GGA-PBEsol gives Ti2SnBa3O9 (P4/mmm) (under biaxial strain of +0.5% in the (100) plane) a calculated band gap of 1.68 eV.

r2SCAN+D3(BJ)-ATM predicts that 2H-AlN (sheared by +3.6% between the [0001] and [1-100] axes) has a lowest optical phonon at the zone centre (negative if imaginary) of 248.9 cm⁻¹ and a mean electronic relative permittivity of 4.197. Experimentally, unstrained AlN (P63mc) has an electronic permittivity of 4.6.

rev-vdW-DF2 gives TiHf3CN3 (P4mm) (under biaxial strain of +2% in the (110) plane) a density of states within about 0.2 eV of the Fermi level of 0.307 states/eV per atom.

revPBE gives CuInO (Cmme) (remark: doubtful: the average over energy may be far from the value at the Fermi level itself, and can even change the other way) a density of states within about 0.4 eV of the Fermi level of 0.141 states/eV per atom.

r2SCAN+SOC predicts that AsAlNSb (P3m1) (remark: doubtful) has a density of states within about 0.2 eV of the Fermi level of 0.060 states/eV per atom.

LDA predicts that Al3AsSb2 (P3m1) (under biaxial strain of +1.5% in the (11-20) plane) has a calculated smallest direct gap of 0.382 eV.

GGA-PBEsol gives rhombohedral GeTe (ε_[0001] = -1.2%, uniaxial) (remark: without LO-TO splitting) a top optical phonon of 118 cm⁻¹. As measured, unstrained GeTe (R3m) has a highest zone-centre phonon of 123 cm⁻¹ (Raman).

LDA gives NiFe2MnB2 (Fmm2) (remark: doubtful: it includes the strain energy of another functional's geometry) an energy of formation of -0.34 eV per atom.

rev-vdW-DF2 predicts that Ge2InGaTe5 (P3m1) (-2% biaxial strain in the (0001) plane) has an energy relative to the unstrained cell of 5.603 meV/atom and a mean in-plane stress, positive in tension of -1.613 GPa.

PET-OMat-S (machine-learned potential) predicts that CoMoSi (F-43m) has a shear modulus (Hill average) of 66.33 GPa, a Young's modulus (Hill average) of 176.9 GPa, an elastic constant C11 of 268.4 GPa, an elastic constant C12 of 130.9 GPa, an elastic constant C44 of 64.76 GPa and a Poisson's ratio (Hill average) of 0.333.

GW (G0W0@PBE) predicts that BeCd2S2Se (P3m1) has a calculated band gap of 1.65 eV.

r²SCAN gives perovskite CdCsF3 (under biaxial strain of -1% in the (001) plane) a volume of 17.8 Å³ per atom.

GGA-PBEsol gives TiVO4 (P-421m) (-1.5% biaxial strain in the (100) plane) (remark: doubtful) an energy relative to the unstrained cell of 4.317 meV/atom.

SevenNet-l3i5 (machine-learned potential) gives Fe2PtNi5 (P4/mmm) an elastic constant C44 of 91.06 GPa, a Poisson's ratio (Hill average) of 0.330, a longitudinal speed of sound in a polycrystal of 5.066 km/s, a transverse speed of sound in a polycrystal of 2.550 km/s and an elastic Debye temperature of 374.4 K.

LAK predicts that PbK2BrF6 (Fm-3m) has a density of states within about 0.2 eV of the Fermi level of 0.898 states/eV per atom.

HSE06@PBE gives Li5PS4Cl2 (Amm2) (under biaxial strain of -1% in the (001) plane) a calculated smallest direct gap of 3.987 eV.